Computed values

## NbWGeSi<sub>3</sub> [#8]
MS2 results
remark: doubtful: it includes the strain energy of another functional's geometry
formation energy: -0.3 eV per atom

## GaSe (gallium monoselenide), nanosheet, two layers, turned 180°, Se over Se
revPBE+D3(BJ) results
ionization potential: 5.5 eV

## InGaAl4P2As4 [Pmm2], 1 + 1 superlattice
PET-OMAD-S (machine-learned potential) results
formation energy: -0.4 eV per atom

## SnO2, sheet, two layers, parallel, O over O
r2SCAN+D3(BJ) results
calculated smallest direct gap: 3.411 eV

## Ru2Cu [P-3m1]
DFT (r2SCAN) results
density of states within about 0.4 eV of the Fermi level: 0.992 states/eV per atom

## CdHgZnS<sub>3</sub> [#156]
DFT (PBEsol) results
hole mass (harmonic mean over directions): 0.185 m_e

## ordered GaAlSe<sub>1.5</sub>S<sub>1.5</sub> [#1], 2 + 2 superlattice
DFT (PBE) results
mean distance from S to its 2 nearest neighbours: 2.297 Å

## TiNbCuRuAl<sub>4</sub> [#115], 2 + 2 superlattice
PET-OMAD-S (machine-learned potential) results
shear modulus (Hill average): 32.18 GPa
Young's modulus (Hill average): 89.41 GPa
elastic constant C11: 165.4 GPa
elastic constant C12: 154.1 GPa
elastic constant C13: 100.2 GPa
elastic constant C33: 175.7 GPa

## Y2TlInO2Se2 [Pmm2], 1 + 1 superlattice
DFT (PBE) results
density: 4.895 g/cm³
mean distance to the nearest neighbour: 2.491 Å
lattice constant a: 3.815 Å
lattice constant b: 4.630 Å
lattice constant c: 13.19 Å
mean distance from Tl to its 4 nearest neighbours: 2.995 Å

## VTe<sub>2</sub> (vanadium(IV) telluride), nanosheet, two layers, turned 180°, Te over a hollow
DFT-LDA results
remark: doubtful
density of states within about 0.2 eV of the Fermi level: 0.602 states/eV per atom
spin polarisation near the Fermi level: -13.75 %

## SiSSe, nanosheet, two layers, parallel, Se over Se
PBE+D3(BJ) results
lattice constant a: 3.373 Å
mean distance to the nearest neighbour: 2.372 Å
height between the outermost atoms: 8.660 Å
spacing of the two layers' centres: 5.899 Å

## Fe2SeTe [P-6m2]
DFT (r2SCAN) results
net magnetic moment: 1.4 μB per atom

## ordered Hf<sub>1.5</sub>Zr<sub>1.5</sub>CN [#146], 1 + 1 superlattice
DFT (PBEsol) results
density of states within about 0.4 eV of the Fermi level: 0.572 states/eV per atom

## ordered Mg<sub>0.5</sub>Cd<sub>0.25</sub>Zn<sub>0.25</sub>Se<sub>0.5</sub>S<sub>0.5</sub> [#8], 4 + 4 superlattice
DFT (r2SCAN) results
formation energy: -1.1 eV per atom

## BaSrTaSnO<sub>6</sub> [#99], 1 + 1 superlattice
DFT (PBEsol) results
density of states within about 0.4 eV of the Fermi level: 0.247 states/eV per atom

## InAlNSb [P3m1]
DFT-LDA results
density of states within about 0.4 eV of the Fermi level: 0.240 states/eV per atom

## AlGaNP [Pc], 2 + 2 superlattice
DFT (PBE) results
density: 3.745 g/cm³
mean distance to the nearest neighbour: 2.059 Å
lattice constant a: 5.857 Å
lattice constant b: 7.048 Å
lattice constant c: 6.088 Å
β of the conventional cell: 90.03 °

## PdAs2 [C2/c]
DFT (PBE) results
volume: 21 Å³ per atom
lab value: PdAs2 (Pa-3): volume = 17.87 Å³/atom (diffraction)

## ordered Cd<sub>0.25</sub>Zn<sub>0.75</sub>Se<sub>0.5</sub>Te<sub>0.5</sub> [#156]
PET-OMat-S+D3(BJ) (machine-learned potential) results
bulk modulus: 50 GPa

## WVSe2Te2 [P3m1]
DFT-LDA results
density of states within about 0.4 eV of the Fermi level: 0.414 states/eV per atom
spin polarisation near the Fermi level: -14.83 %
largest spin moment on one atom: 0.586 μB

## ordered AlSe<sub>0.5</sub>S<sub>0.5</sub>, nanosheet
PBE+D3(BJ) results
remark: doubtful
ionization potential: 6.1 eV

## Ta4MoWCo2 [P4/mmm], 1 + 1 superlattice
revPBE results
net magnetic moment: 0.3 μB per atom

## Y4SbBi3 [Pm-3m]
PET-OMAD-S+D3(BJ) (machine-learned potential) results
shear modulus (Hill average): 35.78 GPa
Young's modulus (Hill average): 90.23 GPa
elastic constant C11: 169.2 GPa
elastic constant C12: 9.73 GPa
elastic constant C44: 19.50 GPa
highest zone-centre vibration of the computed cell: 168.1 cm⁻¹

## NbMoS4 [P-6m2]
PBE+D3(BJ) results
volume: 18 Å³ per atom

## CsAgO [#63]
DFT (PBEsol) results
hole mass (harmonic mean over directions): 0.655 m_e

## MgZnCd2Te4 [Pmm2], 1 + 1 superlattice
DFT (PBEsol) results
mean distance from Mg to its 4 nearest neighbours: 2.784 Å

## cristobalite-like germanium(IV) selenide [#122]
revPBE results
hole mass (harmonic mean over directions): 0.430 m_e

## WSe<sub>2</sub> (tungsten(IV) selenide), nanosheet
DFT-LDA results
calculated band gap: 1.7 eV

## VTeSe, nanosheet, two layers, turned 180°, Se over a hollow
DFT (PBE) results
net magnetic moment: 0.3 μB per atom

## Sr2SeSO6 [Pm], 1 + 1 superlattice
revPBE+D3(BJ) results
hole mass (harmonic mean over directions): 2.873 m_e

## PbHgTe<sub>2</sub>, nanosheet
hybrid DFT (HSE06) results
remark: doubtful: the k-mesh, or the interpolation on it, may be too coarse
ionization potential: 5.6 eV

## NbWSe<sub>2</sub>S<sub>2</sub> [#156], 2 + 2 superlattice
PBE+D3(BJ) results
volume: 19 Å³ per atom